Q: What does r²SCAN give for C2 Nb2 Ta1 in P4/mbm?
A: The N(E) within ~0.4 eV of E_F is 0.418 states/eV per atom, the maximum phonon frequency at Γ (simulation cell) is 550.8 cm-1 and the mixing enthalpy with respect to P4/mbm Nb3C2 and P4/mbm Ta3C2 is -9.073 meV per atom.

Q: What does LDA give for Ga2 Li2 Se1 Te3 in C2?
A: The ΔE_f is -0.66 eV per atom.

Q: What does rVV10 give for B2 H2 O3 Sn1 in P31m?
A: The bulk modulus is 55 GPa.

Task: estimate the PBE0+SOC result for K1 Lu2 O6 Ta1 in C2/m.
Answer: V/N 13.5 Å3/atom

Task: estimate the rVV10 result for As1 Ca1 Cl1 Mg1 in R-3m (remark: without LO-TO splitting).
Answer: highest phonon wavenumber at q = 0 (without LO–TO splitting) 280 cm-1

Task: estimate the LAK result for Ge2 Nb1 Si2 W1 in Cmmm.
Answer: ΔE_f -0.10 eV per atom

Q: What does HSE06 give for Al2 Ti1 V1 in P4/mmm?
A: The ΔE_f is -0.38 eV per atom.

Q: What does PET-OMat-S+D3(BJ) (machine-learned potential) give for Al1 Li1 S2 in P3m1?
A: The ΔE_f is -1.33 eV per atom.

Task: estimate the MACE-MPA-0 (machine-learned potential) result for Bi3 Ga3 Se5 Te1 in Cm.
Answer: bulk modulus 32 GPa

Q: What does PBEsol give for GaAl2N3 in P4/nmm (at 10 GPa)?
A: The calculated minimum vertical band gap is 2.692 eV.
As measured, GaAl2N3 (alloy, P63mc) has a band gap of 4.87 eV (film, optical transmittance and reflectance).

Task: estimate the r²SCAN+rVV10 result for Hg1 Se1 Sn1 in Cmme (under biaxial strain of +2% in the (001) plane).
Answer: N(E) within ~0.2 eV of E_F 0.112 states/eV per atom and half-trace of the in-plane stress tensor (compression negative) 2.048 GPa

Q: What does WC give for O6 Ru1 Sr2 Ti1 in Fm-3m?
A: The net spin moment is 0.20 μB per atom.

Q: What does r²SCAN+SOC give for Pd1 Sb3 Ti2 in P-4m2?
A: The N(E) within ~0.2 eV of E_F is 0.629 states/eV per atom.

Task: estimate the r²SCAN result for Fe2 Ge5 Mn4 Si1 in Immm.
Answer: N(E) within ~0.4 eV of E_F 0.399 states/eV per atom, spin polarization near E_F -13.30 %, maximum phonon frequency at Γ (simulation cell) 359.2 cm-1, largest on-site spin moment 2.451 μB and mixing enthalpy with respect to Cmmm Mn2FeGe3 and Cmmm Mn2FeSi3 15.38 meV per atom

Q: What does PBEsol give for Mo1 Ni1 O3 in R-3 (under biaxial strain of -1% in the (0001) plane)?
A: The net spin moment is 0.21 μB per atom.

Q: What does r²SCAN+rVV10 give for Cu2ZnSnS2TeSe in Cm (remark: doubtful: it includes the strain energy of another functional's geometry)?
A: The ΔE_f is -0.46 eV per atom.